DFT results

3R-MoTe2 by HSE06 hybrid DFT => calculated band-gap energy 1.25 eV; vs expt.: MoTe2 (P63/mmc): band gap = 1.0 eV (indirect, bulk)
WPt6Au (space group P4/mmm), Pd on the Au site, 1 in every 4 substituted by r²SCAN+SOC => density of states within about 0.4 eV of the Fermi energy 0.725 states/eV per atom
Y6RuIn2 (space group P-62m), neutral In-on-Y antisite (13-fold site), 54-atom cell by GGA-PBEsol => density of states within about 0.4 eV of the Fermi energy 1.141 states/eV per atom
Sc4BBr3Cl2 (space group C2/m) by r²SCAN+SOC => calculated band-gap energy 0.00 eV
Cu5ZnO8 (space group F-43m), neutral Zn-on-Cu antisite (6-fold site), 28-atom cell by r2SCAN meta-GGA => density of states within about 0.4 eV of the Fermi energy 0.353 states/eV per atom, spin polarisation of the electronic states near the Fermi level 59.65 %, M_tot per cell 11.01 Bohr magnetons, largest atomic spin magnetic moment 0.970 Bohr magnetons
CsLiTeBr4Cl2 (space group C2) by r2SCAN meta-GGA => Debye temperature (elastic) 116.8 K
H2CdO2 (space group Cm), Zn on the Cd site, 1 in every 6 substituted by DFT-LDA (remark: doubtful: it includes the strain energy of another functional's geometry) => substitution energy E_sub -0.66 eV
Na2ZnSiSe4 (space group I-4), (100) slab, t_film = 16.6 Å by DFT-LDA => E_vac − E_CBM 3.71 eV
ordered HgS0.75Te0.125Se0.125 (space group Cm) by PET-MAD-S 1.6 (machine-learned potential) => bulk modulus 50 GPa
Ag2CdGeS4 (space group I-42m), neutral Cd vacancy, cell size N_atoms = 32 by rVV10 => calculated width of the largest electronic gap close to E_F 0.569 eV, calculated HOMO-LUMO gap 0.000 eV; vs expt.: undoped Ag2CdGeS4 (Pna21): band gap = 2.32 eV (UV/vis/NIR diffuse reflectance)
ordered Al0.25In0.5Ga0.25P0.75Sb0.25 (space group Pm) by HSE06 hybrid DFT => bulk modulus 69 GPa
Hf7TiTa4Fe4 (space group C2/m) by MACE-MPA-0 (machine-learned potential) => cell volume per atom 17.5 Å³ per atom
Mg3La4Co2 (space group P2/m), neutral La vacancy (15-fold site), 36-atom cell, μ_i = μ_i(pure element) by HSE06 hybrid DFT (remark: doubtful: it includes the strain energy of another functional's geometry) => E_form 2.41 eV
Pd2AsTe, (11-20) film, about 8 Å thick, with S for the outermost Te by HSE12s => vacuum work function 5.22 eV
KRbCd2F6 (space group Fm-3m) by PET-MAD-S 1.6 (machine-learned potential) => Debye temperature (elastic) 310.6 K
TaNi2P2, (11-20)-oriented film, approximately 15 Å thick, indexed in the ordered unit cell, with Co on the outermost Ni sites by vdW-DF-C09 => density of states within about 0.2 eV of the Fermi energy 0.739 states/eV per atom, spin polarisation of the electronic states near the Fermi level -9.98 %, largest atomic spin magnetic moment 0.313 Bohr magnetons